* ReCoCd₂O₆ (#14): r2SCAN net magnetic moment μ 0.2 μB per atom
* FeCoPdNi (Pmmm, orthorhombic): PBEsol net magnetic moment μ 1.4 μB per atom [expt.: Fe0.25Co0.25Ni0.25Pd0.25 (alloy, Fm-3m): saturation moment per atom = 1.458 μB (50 K, isothermal magnetization curve)]
* IrFe<sub>2</sub>Pt (P4/mmm, tetragonal): PBE net magnetic moment μ 0.0 μB per atom
* CuGaO2 (P3m1): LDA net magnetic moment μ 0.0 μB per atom